First-principles data

Within r2SCAN, C1 Ge2 Si2 [Imm2, No. 44] (pressurized to 4 GPa) is found to have a lattice constant a of 3.562 Å, a lattice constant b of 3.591 Å, a lattice constant c of 25.65 Å, a density of 4.321 g/cm³, a mean distance to the nearest neighbour of 2.145 Å and a shortest distance from Ge to its first shell of neighbours of 2.071 Å.

Within r2SCAN+rVV10, Hf2 Nb1 Se3 Te3 [P3m1, No. 156] (-2% biaxial strain parallel to (0001)) is found to have a lattice constant a of 3.681 Å, a lattice constant c of 19.84 Å, a density of 7.631 g/cm³, a mean distance to the nearest neighbour of 2.724 Å, a shortest distance from Se to its first shell of neighbours of 2.619 Å and a longest distance from Se to its first shell of neighbours of 2.653 Å.

Within PBEsol, CsCrTe2 [R3m] (at 0.5 GPa) is found to have a lattice constant a of 4.107 Å, a lattice constant c of 25.20 Å, a density of 5.957 g/cm³, a mean distance to the nearest neighbour of 2.973 Å, a shortest distance from Te to its first shell of neighbours of 2.741 Å and a longest distance from Te to its first shell of neighbours of 2.749 Å.

In experiments on C9H8ClNO3 (P-1), a = 6.796, b = 7.386, c = 10.817 Å (single crystal, 120 K, single-crystal X-ray diffraction, on the paper's own axes). Within HSE06+D3, C$_9$H$_8$ClNO$_3$ [P$\bar{1}$, No. 2] (pressurized to 1.5 GPa) is found to have a lattice constant a of 6.441 Å, a lattice constant b of 7.197 Å, a lattice constant c of 10.58 Å, a density of 1.662 g/cm³, a mean distance to the nearest neighbour of 1.163 Å and a shortest distance from N to its first shell of neighbours of 1.270 Å.